First-principles data

| Crystal | Symmetry | Case | observed | Functional | Remark | Result |
|---|---|---|---|---|---|---|
| HfPd2In | P4/mmm | neutral In-on-Pd antisite, 32-atom cell | - | BEEF-vdW | - | DOS near EF (about ±0.4 eV) 0.449 states/eV per atom |
| tetragonal Pt | I4/mmm, No. 139 | - | - | r²SCAN | - | DOS near EF (about ±0.4 eV) 1.453 states/eV per atom |
| Sc2IrAg | P4/mmm | Ru substituting for Ir, 1 in 8 | - | HSE | - | DOS near EF (about ±0.4 eV) 0.448 states/eV per atom |
| Au3Ag3In2 | P3m1 | - | - | optB88-vdW | - | DOS near EF (about ±0.4 eV) 0.329 states/eV per atom |
| rhombohedral YbLiS2 | R-3m, No. 166 | Cl_{S} center, on 1 of 14 sublattice sites | - | mBEEF | - | DOS near EF (about ±0.4 eV) 0.168 states/eV per atom |
| tetragonal Al5CuCo4 | P4/mmm, No. 123 | Sn_{Al} center (site 1 of 3), dopant: Sn, 20% | - | HSE | - | DOS near EF (about ±0.4 eV) 0.237 states/eV per atom |
| tetragonal Al4MoTi | I-4m2, No. 119 | substitutional vanadium impurity at the Mo site, on 1 of 4 sublattice sites | - | OFR2 | - | DOS near EF (about ±0.4 eV) 0.610 states/eV per atom |
| SrMg2Rh | R3m | Cd substituting for Mg (site 1 of 2), 1 in 16 | - | r2SCAN+SOC | - | DOS near EF (about ±0.4 eV) 0.469 states/eV per atom |
| Ti2WRu | P4/mmm | Pd substituting for Ru, 10% Pd | - | r2SCAN-L | - | DOS near EF (about ±0.4 eV) 0.791 states/eV per atom |
| rhombohedral W4V9 | R-3m, No. 166 | neutral v_{V} center (6-fold site), calculated in a cell of 52 atoms | - | HISS | - | DOS near EF (about ±0.4 eV) 0.462 states/eV per atom |
| MgYSn2 | P4/mmm | - | - | GGA-PBEsol | - | DOS near EF (about ±0.4 eV) 0.493 states/eV per atom |
| tetragonal V3Ta2HfC6 | P4mm, No. 99 | neutral v_{Ta} center (site 1 of 2), calculated in a cell of 48 atoms | - | SG4 | - | DOS near EF (about ±0.4 eV) 0.402 states/eV per atom |
| monoclinic Ga5Al3P2Sb6 | Pm, No. 6 | - | - | DFT-LDA | - | DOS near EF (about ±0.4 eV) 0.053 states/eV per atom |
| rhombohedral Sb | - | Sc_{Sb} center, dopant: Sc, 1.85% | - | AM05 | doubtful: the k-mesh, or the interpolation on it, may be too coarse | DOS near EF (about ±0.4 eV) 0.199 states/eV per atom |
| monoclinic Mo2VTiN4 | P2/m, No. 10 | - | - | vdW-DF3-opt1 | - | DOS near EF (about ±0.4 eV) 0.423 states/eV per atom |
| monoclinic VTi3Ge4Si4 | C2, No. 5 | - | - | HSE | - | DOS near EF (about ±0.4 eV) 0.245 states/eV per atom |
| trigonal AlWNbC | P-3m1, No. 164 | - | - | optB88-vdW | - | DOS near EF (about ±0.4 eV) 0.432 states/eV per atom |
| cubic Mg4As3 | I-43d, No. 220 | Pb_{Mg} center, on 1 of 16 sublattice sites | - | vdW-DF3-opt2 | - | DOS near EF (about ±0.4 eV) 0.497 states/eV per atom |
| tetragonal Co6MoTi | P4/mmm, No. 123 | - | - | r²SCAN | - | DOS near EF (about ±0.4 eV) 0.828 states/eV per atom |
| monoclinic Pt4TaHf3Si4 | Pm, No. 6 | - | - | GGA-PBEsol | - | DOS near EF (about ±0.4 eV) 0.379 states/eV per atom; alloy formation enthalpy from the Pnma parent compounds HfPtSi and TaPtSi 3.487 meV/atom |
| FePt2Ni | P4/mmm | Co substituting for Fe, 25% Co | - | GGA-PBEsol | - | DOS near EF (about ±0.4 eV) 1.045 states/eV per atom; DOS spin polarization near EF -50.71 %; total spin moment ms of the cell 17.44 Bohr magnetons; highest spin moment of any atom 3.142 Bohr magnetons |
| MgCd3Pt6Si2 | R3m | - | - | N12 | doubtful: the average over energy may be far from the value at the Fermi level itself, and can even change the other way | DOS near EF (about ±0.4 eV) 0.271 states/eV per atom |
| TaFe2Ni9 | P4/mmm | neutral Ni vacancy (site 1 of 4), 48-atom cell | - | GGA-PBEsol | - | DOS near EF (about ±0.4 eV) 0.780 states/eV per atom; DOS spin polarization near EF -43.81 %; total spin moment ms of the cell 37.92 Bohr magnetons; highest spin moment of any atom 3.010 Bohr magnetons |
| tetragonal NiPt3La2Si4 | P-4m2, No. 115 | neutral V_{Pt} center (4-fold site), calculated in a cell of 30 atoms | - | r2SCAN+SOC | - | DOS near EF (about ±0.4 eV) 0.487 states/eV per atom |
| trigonal In4Ag5Au3 | P3m1, No. 156 | - | - | r2SCAN+D3(BJ)-ATM | - | DOS near EF (about ±0.4 eV) 0.286 states/eV per atom |
| Ti5IrGa2 | I4/mmm | neutral Ga-on-Ti antisite (next to 2 Ga, 4 Ir and 8 Ti), 32-atom cell | - | GGA-PBEsol | - | DOS near EF (about ±0.4 eV) 0.853 states/eV per atom |
| trigonal Ni2ZnLi3Na3O6 | P31m, No. 157 | - | - | r²SCAN | - | DOS near EF (about ±0.4 eV) 0.167 states/eV per atom; DOS spin polarization near EF -99.98 %; highest spin moment of any atom 1.553 Bohr magnetons; alloy formation enthalpy from the P3m1 parent compounds NaLiZnO2 and NaLiNiO2 13.14 meV/atom |
| tetragonal Ni3SmGe3 | I4/mmm, No. 139 | neutral V_{Ge} center (4-fold site), calculated in a cell of 28 atoms | - | GGA-PBEsol | - | DOS near EF (about ±0.4 eV) 1.626 states/eV per atom; DOS spin polarization near EF 63.72 %; total spin moment ms of the cell 22.73 Bohr magnetons; highest spin moment of any atom 5.338 Bohr magnetons |
| orthorhombic ZrMn2CSi | Cmcm, No. 63 | - | - | HSE | - | DOS near EF (about ±0.4 eV) 0.396 states/eV per atom; DOS spin polarization near EF 24.08 %; highest spin moment of any atom 2.158 Bohr magnetons |
| tetragonal Pt3Co | I4/mmm, No. 139 | - | Pt3Co (L1_2 ordered, Pm-3m): ordered moment = 1.64 μB (for Co, bulk, chemically ordered, polarized neutron scattering) | GGA-PBEsol | - | DOS near EF (about ±0.4 eV) 1.309 states/eV per atom; DOS spin polarization near EF -28.41 %; highest spin moment of any atom 1.932 Bohr magnetons |
| Ni2MnIn | Fm-3m | - | ordered moment = 3.7 μB (for Mn, 15 K, XMCD) | GGA-PBEsol | - | DOS near EF (about ±0.4 eV) 0.678 states/eV per atom; DOS spin polarization near EF -30.82 %; highest spin moment of any atom 3.472 Bohr magnetons |
| tetragonal ZnPt7Ca2P3 | I-4m2, No. 119 | neutral V_{P} center (4-fold site), calculated in a cell of 26 atoms | - | r²SCAN | - | DOS near EF (about ±0.4 eV) 0.319 states/eV per atom |